Computed values

| Compound | Symmetry | Case | Functional | Remark | Result | measured |
|---|---|---|---|---|---|---|
| CNbTa | #156 | neutral Ta(Nb) center, 27-atom host supercell | DFT (PBE) | - | N(E) within ~0.4 eV of E_F 0.370 states/eV per atom | - |
| AlWCN | P3m1 | - | DFT (r2SCAN) | - | N(E) within ~0.4 eV of E_F 0.288 states/eV per atom | - |
| (110)-oriented AlCoCu surface | #216 | film thickness 9.7 Å | DFT (PBEsol) | - | workfunction 4.49 eV | - |
| Al2AsSb | #156 | neutral As(i) center, 48-atom cell, chemical potentials of the pure elements | DFT (r2SCAN) | doubtful: it includes the strain energy of another functional's geometry | energy of formation 2.96 eV | - |
| Ga2SeS | P3m1 | sheet, 1 layer | r2SCAN+D3(BJ) | - | electron effective mass 0.46 m_0 | - |
| Cd3SSeTe | #156 | neutral V(Te) center, 24-atom cell, chemical potentials of the pure elements | DFT (PBEsol) | - | energy of formation 2.06 eV | - |
| FeNi3Pd3V | #115 | - | rSCAN | - | N(E) within ~0.4 eV of E_F 0.714 states/eV per atom; spin polarisation near the Fermi level -12.22 %; maximum site-projected spin moment 3.351 μB | - |
| As2BaCr2 | #139 | - | DFT (r2SCAN) | not the ground state | N(E) within ~0.2 eV of E_F 0.660 states/eV per atom; spin polarisation near the Fermi level -15.23 %; maximum site-projected spin moment 2.509 μB | ordered moment 1.88 μB (ThCr2Si2 type tetragonal, for Cr, 2 K, powder neutron diffraction) |
| GaIn3Se4 | #6 | two-dimensional crystal, number of layers: 2 | PBE+D3(BJ) | - | calculated min. direct gap 1.096 eV | - |
| (100)-oriented AlGa surface | #12 | film thickness 14.2 Å | DFT-LDA | doubtful: the k-mesh, or the interpolation on it, may be too coarse | N(E) within ~0.2 eV of E_F 0.320 states/eV per atom | - |
| Al2O3 | R3m | (11-20) surface, 10.6 Å film | DFT (PBE) | - | electron affinity (EA) 3.40 eV | Al2O3 (phase not stated): electron affinity 1 eV |
| (11-20)-oriented O3-sodium cobalt oxide surface | - | film thickness 7.2 Å | hybrid DFT (HSE06) | - | electron affinity (EA) 2.45 eV | - |
| clinopyroxene magnesium metagermanate | #15 | - | DFT (PBE) | - | V/N 11.4 Å³/atom | volume 10.88 Å³/atom (293 K, diffraction) |
| In6SSe3Te2 | #8 | two-dimensional crystal, number of layers: 1 | MACE-MPA-0+D3(BJ) (machine-learned potential) | - | cleavage energy E_cl 0.28 J/m^2 | - |
| (11-20)-oriented AlInO3 surface | #161 | film thickness 5.2 Å | DFT (PBE) | - | E_vac − E_VBM 6.39 eV | - |
| cubic BaZrO3 | Pm-3m | - | DFT (PBEsol) | - | lattice parameter along the a axis 4.185 Å | a = 4.193 Å (cubic perovskite) |
| In3As2Sb | I-4m2 | (100) surface, 4.4 Å film | DFT (PBEsol) | - | E_surf 0.43 J/m^2 | - |
| N2TaW | #187 | - | DFT (r2SCAN) | - | N(E) within ~0.4 eV of E_F 0.391 states/eV per atom | - |
| Cd2SSe | #156 | neutral Se(S) center (site 2 of 2), 32-atom cell, chemical potentials of the pure elements | DFT (r2SCAN) | - | energy of formation 0.09 eV | - |
| In4Se3S | C2/m | sheet, 1 layer | PBEsol+D3 | - | calculated energy band gap 1.85 eV | - |
| GeN4SiSn | #11 | - | DFT (r2SCAN) | - | calculated largest energy gap near the Fermi level 2.246 eV; calculated highest occupied to lowest unoccupied eigenvalue gap 2.246 eV | - |
| Ca2GeO6Sn3 | #8 | - | HSE06@PBE | - | calculated energy band gap 2.35 eV | - |
| Bi2BrCl2I3 | - | two-dimensional crystal | LAK | - | calculated energy band gap 3.23 eV | - |
| PtSe3TeZr | #156 | neutral Zr(Pt) center, 24-atom cell, chemical potentials of the pure elements | r2SCAN+D3(BJ) | - | energy of formation -1.84 eV | - |